Simulation summary

bismuth ruthenium scandium oxide (Bi2RuScO6) (P4/mmm, No. 123) | r²SCAN | calculated energy gap 0.00 eV
triclinic As$_{2}$SO$_{2}$ (P1, No. 1), 44% unlike-species pairs, P1 ordering | SCAN | calculated energy gap 2.91 eV
hexagonal InGaS$_{3}$ (P6$_{1}$, No. 169), uniaxially strained by -3% along [0001] | HSE06 | calculated energy gap 3.27 eV; vs lab value: unstrained InGaS3 (P61): band gap = 2.73 eV (imaging spectroscopic ellipsometry)
MnAu7 (I4/mmm) | HSE06 | calculated energy gap 0.00 eV
monoclinic Ga$_{2}$STe$_{2}$ (C2/m, No. 12), [001]–[010] shear strain: +3.6% | TASK | calculated energy gap 1.63 eV
orthorhombic LuCoAl$_{2}$ (Cmcm, No. 63) | HSE06 | calculated energy gap 0.00 eV
monoclinic lanthanum pyrosilicate (C2/m, No. 12), in the Gd$_{2}$Si$_{2}$O$_{7}$ lattice | HSE06 | calculated energy gap 6.53 eV
rhombohedral niobium disulphide (R$\bar{3}$m, No. 166), +1.2% equibiaxial strain in (0001) | HSE06+D3(BJ) | calculated energy gap 0.00 eV; vs lab value: unstrained NbS2 (P63/mmc): band gap = 0 eV (a metal, no gap)
LiIrSe2 (P-3m1), at 4 GPa | vdW-DF-cx | calculated energy gap 0.72 eV
orthorhombic yttrium orthotantalate (Cmc2$_{1}$, No. 36) | HSE06 | calculated energy gap 5.08 eV; vs lab value: YTaO4 (P2/c): optical gap = 5.1 eV (at an unstated temperature, from absorption and luminescence, on a powder)
rhombohedral Nb$_{2}$Ru$_{5}$ (R$\bar{3}$m, No. 166) | GAM | calculated energy gap 0.00 eV
triclinic CH$_{6}$N$_{3}$O$_{4}$Re (P$\bar{1}$, No. 2), under 2 GPa | DD-RSH-CAM+SOC | calculated energy gap 6.47 eV
trigonal Ca$_{2}$H$_{3}$Br (P$\bar{3}$m1, No. 164), +1.6% [0001] uniaxial strain, lateral dimensions fixed | HSE06 | calculated energy gap 2.50 eV
1T-palladium ditelluride | PBEsol+DMFT | calculated energy gap 0.00 eV; vs lab value: band gap = 0 eV (a metal, no gap)
triclinic Ta$_{3}$NbO$_{10}$ (P1, No. 1), +3% [100] uniaxial strain, lateral dimensions fixed | DD-RSH-CAM | calculated energy gap 5.12 eV
monoclinic NaP$_{3}$O$_{8}$ (C2/m, No. 12), -3% [001] uniaxial strain, lateral dimensions fixed | r²SCAN | calculated energy gap 5.44 eV
tetragonal AgPd$_{2}$Zn (P4/mmm, No. 123), Cmmm starting structure | PBEsol | calculated energy gap 0.00 eV
TlSeS (P21/c) | HSE06 | calculated energy gap 1.44 eV
trigonal MgHgS$_{2}$ (P3m1, No. 156) | GW (G0W0@HSE06) | calculated energy gap 2.17 eV
orthorhombic Nb$_{2}$VNi (Ama2, No. 40), uniaxially strained by -1.6% along [010] | HSE06 | calculated energy gap 0.00 eV
Sr3LaRuZnO8 (Amm2), -1.6% biaxial strain in the (100) plane | HSE06 | calculated energy gap 2.29 eV
tetragonal ZnNi$_{3}$ (I4/mmm, No. 139) | PBEsol+SOC | calculated energy gap 0.00 eV
monoclinic Hf$_{2}$TiSe$_{6}$ (C2/m, No. 12), uniaxially strained by -1% along [010] | rev-vdW-DF2 | calculated energy gap 0.00 eV
C2H4N4 (P21/c) | r2SCAN+D3(BJ) | calculated energy gap 5.25 eV
monoclinic Co$_{2}$NiCu (P2$_{1}$/m, No. 11), +3% [100] uniaxial strain, lateral dimensions fixed | r²SCAN | calculated energy gap 0.00 eV
tetragonal IrNi$_{6}$Au (P4/mmm, No. 123), in the IrNi$_{6}$Cu lattice | HSE12 | calculated energy gap 0.00 eV
NbMo4 (C2/m) | PBEsol | calculated energy gap 0.00 eV
HfZr2S3Se3 (R3), -1.5% uniaxial strain along [11-20] | HSE06+D3(BJ) | calculated energy gap 1.18 eV
Cu2CdGeSeS3 (P1, no. 1), P1 configuration, 50% heteroatomic pairs | mBJ | calculated energy gap 0.82 eV
rhombohedral HfV$_{4}$CN$_{4}$ (R3m, No. 160) | PBEsol+DMFT | calculated energy gap 0.00 eV
Sn4GeS4Se6 (P3m1) | HSE06+D3 | calculated energy gap 0.65 eV
orthorhombic BaCaHg$_{2}$Bi$_{4}$ (Imma, No. 74) | HSE06 | calculated energy gap 0.00 eV